DFT results

With DFT-r2SCAN, we obtain for trigonal Sc3ZnGa2 (space group P-3m1) a heat of formation of -0.6 eV/atom. With r²SCAN+rVV10, we obtain for orthorhombic CuInHfTe3 (space group Pnma) a heat of formation of -0.6 eV/atom. With DFT-r2SCAN, we obtain for orthorhombic Rh4Sn5 (space group Fmmm) a heat of formation of -0.4 eV/atom. Calculations on monoclinic LaGeSe3 (space group P21/c) with r²SCAN+rVV10 yield a heat of formation of -1.3 eV/atom. With r²SCAN+rVV10, we obtain for trigonal BiPoBr (space group P3m1) a heat of formation of -0.5 eV/atom. Calculations on orthorhombic Mg3Ag4Al4 (space group Immm) with DFT-r2SCAN yield a heat of formation of 0.0 eV/atom. With DFT-r2SCAN, we obtain for Ra2Cu(OH)6 (space group P21/c) a heat of formation of -1.6 eV/atom. With DFT-r2SCAN, we obtain for orthorhombic La3PdAu2Hg2In (space group Amm2) a heat of formation of -0.8 eV/atom. With DFT-r2SCAN, we obtain for MgAg5 (space group C2/m) a heat of formation of -0.1 eV/atom. Calculations on tetragonal YTi2Ru3 (space group P4/mmm) with DFT-r2SCAN yield a heat of formation of -0.6 eV/atom. Calculations on tetragonal LaHfGa (space group P4/nmm) with DFT-r2SCAN yield a heat of formation of -0.4 eV/atom. Calculations on tetragonal Cu15Zn4Ge (space group P4/mmm) with DFT-r2SCAN yield a heat of formation of -0.1 eV/atom. Calculations on trigonal Rb3Li2PuF9 (space group P-3m1) with DFT-r2SCAN yield a heat of formation of -3.3 eV/atom. Calculations on rhombohedral TiS2 (space group R-3m) with r²SCAN+rVV10 yield a heat of formation of -1.5 eV/atom. Experiment gives TiS2 (P-3m1) a formation enthalpy of -407 kJ/mol, or -1.406 eV/atom (powder, thermochemical tables of Kubaschewski et al.). Calculations on Ce2O2BrCl (space group P4mm) with r²SCAN+U yield a heat of formation of -3.4 eV/atom. Calculations on Fr5Br2Cl3 (space group C2/m) with r²SCAN+rVV10 yield a heat of formation of -2.1 eV/atom. Calculations on trigonal Rb3Pa2PuO9 (space group P-3m1) with DFT-r2SCAN yield a heat of formation of -3.2 eV/atom. Calculations on hexagonal Ba5Sb3Cl (space group P63/mcm) with r²SCAN+rVV10 yield a heat of formation of -1.7 eV/atom. With DFT-r2SCAN, we obtain for tetragonal EuGdAlO4 (space group I4mm) a heat of formation of -3.4 eV/atom. Calculations on tetragonal CaMg2Pt2 (space group I4/mmm) with DFT-r2SCAN yield a heat of formation of -0.8 eV/atom. With DFT-r2SCAN, we obtain for Ra2AmOsO6 (space group Fm-3m) a heat of formation of -2.5 eV/atom. Calculations on rhombohedral Cs3Pa3ZrTe8 (space group R-3m) with r²SCAN+rVV10 yield a heat of formation of -1.1 eV/atom. Calculations on monoclinic Ag3PdF7 (space group Cm) with DFT-r2SCAN yield a heat of formation of -1.4 eV/atom. Calculations on WCrAl2 (space group F-43m) with DFT-r2SCAN yield a heat of formation of 0.0 eV/atom. Calculations on CaWF5 (space group C2/c) with r²SCAN+U yield a heat of formation of -3.2 eV/atom. With DFT-r2SCAN, we obtain for K3Hg3(SO3)2Br5 (space group Pnma) a heat of formation of -1.3 eV/atom. With r²SCAN+rVV10, we obtain for trigonal NaTlCeCl6 (space group P-31c) a heat of formation of -2.0 eV/atom. Calculations on monoclinic KEu(NH2)4 (space group C2/c) with DFT-r2SCAN yield a heat of formation of -0.5 eV/atom. With DFT-r2SCAN, we obtain for tetragonal MnPt5Zn4 (space group P4/mmm) a heat of formation of -0.7 eV/atom. With r²SCAN+rVV10, we obtain for monoclinic Cs2BaCu2Cl6 (space group C2/m) a heat of formation of -1.9 eV/atom. Calculations on monoclinic Ag(BF4)2 (space group C2/m) with r²SCAN+rVV10 yield a heat of formation of -2.6 eV/atom. With r²SCAN+U, we obtain for orthorhombic Mn2PuO6 (space group Pnnm) a heat of formation of -2.2 eV/atom.